DFT results

V4Si2C (Pbam) was studied in DFT (r2SCAN), where its r2SCAN resistivity of a square wire of width 8 nm at 300 K, including any spin-orbit correction equals 47.4 μΩ·cm, its Drude relaxation time at 300 K (r2SCAN, with any spin-orbit correction) equals 12.1 fs, its phonon-limited resistivity at 77 K from the Ziman formula (r2SCAN, including any spin-orbit correction) equals 3.01 μΩ·cm, its r2SCAN plasma energy including any spin-orbit correction equals 3.05 eV, its relative temperature coefficient of the electron-phonon resistivity, d(ln ρ)/dT, at 300 K equals 0.428 % per K and its ρ_max/ρ_min over directions (r2SCAN, SOC-corrected where applicable) equals 1.92.
Within DFT (r2SCAN), InCd3O4 (I-42m) is found to have a r2SCAN resistivity of a square wire of width 8 nm at 300 K, including any spin-orbit correction of 58.1 μΩ·cm, a Drude relaxation time at 300 K (r2SCAN, with any spin-orbit correction) of 22.1 fs, a phonon-limited resistivity at 77 K from the Ziman formula (r2SCAN, including any spin-orbit correction) of 2.25 μΩ·cm, a r2SCAN plasma energy including any spin-orbit correction of 3.55 eV, a r2SCAN phonon-limited temperature coefficient of resistivity α at 300 K with any correction for spin-orbit coupling of 0.416 % per K and a ρ_max/ρ_min over directions (r2SCAN, SOC-corrected where applicable) of 1.05.
Mo was studied in DFT (r2SCAN), where its r2SCAN resistivity of a square wire of width 8 nm at 300 K, including any spin-orbit correction equals 14.1 μΩ·cm, its electron momentum relaxation time at 300 K (Drude model) equals 11.9 fs, its phonon-limited resistivity at 77 K from the Ziman formula (r2SCAN, including any spin-orbit correction) equals 0.59 μΩ·cm, its r2SCAN plasma frequency equals 8.67 eV, its r2SCAN phonon-limited temperature coefficient of resistivity α at 300 K with any correction for spin-orbit coupling equals 0.381 % per K and its ρ_max/ρ_min over directions (r2SCAN, SOC-corrected where applicable) equals 1.00. When it is measured, the plasma energy is 7.2 eV (295 K, Drude fit).
RhNi2Ca2 (Immm) was studied in DFT (r2SCAN), where its r2SCAN resistivity of a square wire of width 8 nm at 300 K, including any spin-orbit correction equals 19.8 μΩ·cm, its electron momentum relaxation time at 300 K (Drude model) equals 29.0 fs, its phonon-limited resistivity at 77 K from the Ziman formula (r2SCAN, including any spin-orbit correction) equals 2.20 μΩ·cm, its r2SCAN plasma frequency equals 3.48 eV, its r2SCAN phonon-limited temperature coefficient of resistivity α at 300 K with any correction for spin-orbit coupling equals 0.361 % per K and its ρ_max/ρ_min over directions (r2SCAN, SOC-corrected where applicable) equals 5.00.
Within DFT (r2SCAN), GaZr4Ge7 (Pmm2) (spin-orbit: if heavy) is found to have a r2SCAN resistivity of a square wire of width 8 nm at 300 K, including any spin-orbit correction of 40.3 μΩ·cm.
Within DFT (r2SCAN), AlLa3Br3 (Pm-3m) is found to have a r2SCAN resistivity of a square wire of width 8 nm at 300 K, including any spin-orbit correction of 87.5 μΩ·cm, a Drude relaxation time at 300 K (r2SCAN, with any spin-orbit correction) of 27.7 fs, a phonon-limited electrical resistivity at 77 K from the Ziman formula of 5.42 μΩ·cm, a r2SCAN plasma energy including any spin-orbit correction of 2.37 eV, a r2SCAN phonon-limited temperature coefficient of resistivity α at 300 K with any correction for spin-orbit coupling of 0.359 % per K and a ρ_max/ρ_min over directions (r2SCAN, SOC-corrected where applicable) of 1.00.
SmCu2In (Fm-3m) was studied in DFT (r2SCAN), where its r2SCAN resistivity of a square wire of width 8 nm at 300 K, including any spin-orbit correction equals 35.6 μΩ·cm, its Drude relaxation time at 300 K (r2SCAN, with any spin-orbit correction) equals 10.9 fs, its phonon-limited electrical resistivity at 77 K from the Ziman formula equals 4.23 μΩ·cm, its r2SCAN plasma energy including any spin-orbit correction equals 4.67 eV, its r2SCAN phonon-limited temperature coefficient of resistivity α at 300 K with any correction for spin-orbit coupling equals 0.345 % per K and its ρ_max/ρ_min over directions (r2SCAN, SOC-corrected where applicable) equals 1.00.
Ti3GeC (Cmcm) was studied in DFT (r2SCAN), where its r2SCAN resistivity of a square wire of width 8 nm at 300 K, including any spin-orbit correction equals 23.0 μΩ·cm, its Drude relaxation time at 300 K (r2SCAN, with any spin-orbit correction) equals 11.5 fs, its phonon-limited resistivity at 77 K from the Ziman formula (r2SCAN, including any spin-orbit correction) equals 2.68 μΩ·cm, its r2SCAN plasma energy including any spin-orbit correction equals 3.80 eV, its r2SCAN phonon-limited temperature coefficient of resistivity α at 300 K with any correction for spin-orbit coupling equals 0.413 % per K and its electrical resistivity anisotropy ratio (max/min) equals 3.34.
Within DFT (r2SCAN), ZrB12 (Fm-3m) is found to have a r2SCAN resistivity of a square wire of width 8 nm at 300 K, including any spin-orbit correction of 29.1 μΩ·cm, a Drude relaxation time at 300 K (r2SCAN, with any spin-orbit correction) of 5.6 fs, a phonon-limited electrical resistivity at 77 K from the Ziman formula of 3.22 μΩ·cm, a r2SCAN plasma energy including any spin-orbit correction of 6.63 eV, a r2SCAN phonon-limited temperature coefficient of resistivity α at 300 K with any correction for spin-orbit coupling of 0.392 % per K and a ρ_max/ρ_min over directions (r2SCAN, SOC-corrected where applicable) of 1.00.
Ni7Si3 (C2/m) was studied in DFT (r2SCAN), where its r2SCAN resistivity of a square wire of width 8 nm at 300 K, including any spin-orbit correction equals 29.7 μΩ·cm, its Drude relaxation time at 300 K (r2SCAN, with any spin-orbit correction) equals 15.3 fs, its phonon-limited resistivity at 77 K from the Ziman formula (r2SCAN, including any spin-orbit correction) equals 3.18 μΩ·cm, its r2SCAN plasma energy including any spin-orbit correction equals 3.82 eV, its r2SCAN phonon-limited temperature coefficient of resistivity α at 300 K with any correction for spin-orbit coupling equals 0.372 % per K and its electrical resistivity anisotropy ratio (max/min) equals 1.63.
Within DFT (r2SCAN), Mo2Si (I4/mcm) is found to have a r2SCAN resistivity of a square wire of width 8 nm at 300 K, including any spin-orbit correction of 27.9 μΩ·cm, a Drude relaxation time at 300 K (r2SCAN, with any spin-orbit correction) of 5.9 fs, a phonon-limited resistivity at 77 K from the Ziman formula (r2SCAN, including any spin-orbit correction) of 4.66 μΩ·cm, a r2SCAN plasma energy including any spin-orbit correction of 4.85 eV, a relative temperature coefficient of the electron-phonon resistivity, d(ln ρ)/dT, at 300 K of 0.375 % per K and a ρ_max/ρ_min over directions (r2SCAN, SOC-corrected where applicable) of 2.33.
AlSc3N (Pm-3m) was studied in DFT (r2SCAN), where its r2SCAN resistivity of a square wire of width 8 nm at 300 K, including any spin-orbit correction equals 55.0 μΩ·cm, its Drude relaxation time at 300 K (r2SCAN, with any spin-orbit correction) equals 22.6 fs, its phonon-limited resistivity at 77 K from the Ziman formula (r2SCAN, including any spin-orbit correction) equals 1.73 μΩ·cm, its r2SCAN plasma energy including any spin-orbit correction equals 3.10 eV, its relative temperature coefficient of the electron-phonon resistivity, d(ln ρ)/dT, at 300 K equals 0.418 % per K and its ρ_max/ρ_min over directions (r2SCAN, SOC-corrected where applicable) equals 1.00.
SrCu2As2 (C2/m) was studied in DFT (r2SCAN), where its r2SCAN resistivity of a square wire of width 8 nm at 300 K, including any spin-orbit correction equals 59.1 μΩ·cm, its Drude relaxation time at 300 K (r2SCAN, with any spin-orbit correction) equals 10.5 fs, its phonon-limited resistivity at 77 K from the Ziman formula (r2SCAN, including any spin-orbit correction) equals 7.46 μΩ·cm, its r2SCAN plasma energy including any spin-orbit correction equals 3.50 eV, its r2SCAN phonon-limited temperature coefficient of resistivity α at 300 K with any correction for spin-orbit coupling equals 0.348 % per K and its ρ_max/ρ_min over directions (r2SCAN, SOC-corrected where applicable) equals 2.95.
Fe2Si3 (P-3m1) was studied in DFT (r2SCAN), where its r2SCAN resistivity of a square wire of width 8 nm at 300 K, including any spin-orbit correction equals 27.4 μΩ·cm, its Drude relaxation time at 300 K (r2SCAN, with any spin-orbit correction) equals 11.1 fs, its phonon-limited resistivity at 77 K from the Ziman formula (r2SCAN, including any spin-orbit correction) equals 1.71 μΩ·cm, its r2SCAN plasma energy including any spin-orbit correction equals 4.82 eV, its r2SCAN phonon-limited temperature coefficient of resistivity α at 300 K with any correction for spin-orbit coupling equals 0.404 % per K and its electrical resistivity anisotropy ratio (max/min) equals 1.24.
Within DFT (r2SCAN), TiP (P63/mmc) is found to have a r2SCAN resistivity of a square wire of width 8 nm at 300 K, including any spin-orbit correction of 43.7 μΩ·cm, a Drude relaxation time at 300 K (r2SCAN, with any spin-orbit correction) of 21.6 fs, a phonon-limited electrical resistivity at 77 K from the Ziman formula of 2.12 μΩ·cm, a r2SCAN plasma energy including any spin-orbit correction of 2.86 eV, a r2SCAN phonon-limited temperature coefficient of resistivity α at 300 K with any correction for spin-orbit coupling of 0.414 % per K and a ρ_max/ρ_min over directions (r2SCAN, SOC-corrected where applicable) of 1.44.
Within DFT (r2SCAN), In3S4 (Fd-3m) is found to have a r2SCAN resistivity of a square wire of width 8 nm at 300 K, including any spin-orbit correction of 165.5 μΩ·cm, an electron momentum relaxation time at 300 K (Drude model) of 2.68 fs, a phonon-limited resistivity at 77 K from the Ziman formula (r2SCAN, including any spin-orbit correction) of 27.90 μΩ·cm, a r2SCAN plasma frequency of 3.55 eV, a r2SCAN phonon-limited temperature coefficient of resistivity α at 300 K with any correction for spin-orbit coupling of 0.352 % per K and a ρ_max/ρ_min over directions (r2SCAN, SOC-corrected where applicable) of 1.00.